First-principles data

Formula & Symmetry & Case & Method & Result & measured \\
\hline
Al$_4$CuSc & P4/mmm & - & r2SCAN & e-ph-limited resistivity at 300 K, minimised over current direction 9.30 micro-ohm cm; ρ$_{max}$/ρ$_{min}$ over crystal directions 3.00; r2SCAN electron-phonon resistivity at 77 K in the Ziman approximation 1.34 micro-ohm cm; phonon-limited temperature coefficient of resistivity α (r2SCAN, 300 K) 0.391 % per K; r2SCAN Drude scattering time τ at 300 K 18.7 fs; r2SCAN plasma frequency 4.68 eV & - \\
BiSnPt$_2$ & P$\bar{6}$m2 & - & r2SCAN & e-ph-limited resistivity at 300 K, minimised over current direction 10.73 micro-ohm cm; ρ$_{max}$/ρ$_{min}$ over crystal directions 2.12; r2SCAN electron-phonon resistivity at 77 K in the Ziman approximation 2.85 micro-ohm cm; phonon-limited temperature coefficient of resistivity α (r2SCAN, 300 K) 0.342 % per K; r2SCAN Drude scattering time τ at 300 K 9.4 fs; r2SCAN plasma frequency 6.32 eV & - \\
InBaO & Pmma & spin-orbit: if heavy & r2SCAN & e-ph-limited resistivity at 300 K, minimised over current direction 24.86 micro-ohm cm; ρ$_{max}$/ρ$_{min}$ over crystal directions 180.20; electrical resistivity due to phonon scattering at 77 K in the Ziman approximation, using r2SCAN with any correction for spin-orbit interaction 8.97 micro-ohm cm; temperature coefficient of the phonon-limited resistivity at 300 K (r2SCAN, with any spin-orbit correction) 0.344 % per K; r2SCAN Drude scattering time τ of electrons at 300 K, including any SOC correction 6.1 fs; r2SCAN plasma energy including any spin-orbit correction 4.42 eV & - \\
Sc$_4$AsSe$_3$ & I4/mmm & - & r2SCAN & e-ph-limited resistivity at 300 K, minimised over current direction 22.26 micro-ohm cm & - \\
Ag$_3$SF$_2$ & Immm & - & r2SCAN & e-ph-limited resistivity at 300 K, minimised over current direction 28.20 micro-ohm cm & - \\
NiCo$_2$ & Cmcm & - & PBEsol & e-ph-limited resistivity at 300 K, minimised over current direction 2.18 micro-ohm cm; average current spin polarisation with electron–phonon scattering alone 93 %; absolute value of the average spin polarisation of the phonon-limited current 93 %; highest spin polarisation of the phonon-limited conductivity along any direction 94 % & - \\
MnCo3 & Fm-3m & - & PBEsol & e-ph-limited resistivity at 300 K, minimised over current direction 10.37 micro-ohm cm; average current spin polarisation with electron–phonon scattering alone 85 %; absolute value of the average spin polarisation of the phonon-limited current 85 %; highest spin polarisation of the phonon-limited conductivity along any direction 85 % & - \\
zirconium nitride (ZrN) & P6$_3$/mmc & - & r2SCAN & e-ph-limited resistivity at 300 K, minimised over current direction 18.28 micro-ohm cm; ρ$_{max}$/ρ$_{min}$ over crystal directions 2.63; r2SCAN electron-phonon resistivity at 77 K in the Ziman approximation 2.13 micro-ohm cm; phonon-limited temperature coefficient of resistivity α (r2SCAN, 300 K) 0.458 % per K; r2SCAN Drude scattering time τ at 300 K 29.0 fs; r2SCAN plasma frequency 2.33 eV & ZrN (Fm-3m): plasma energy = 8.08 eV (film, Drude-Lorentz fit to a published dielectric function) \\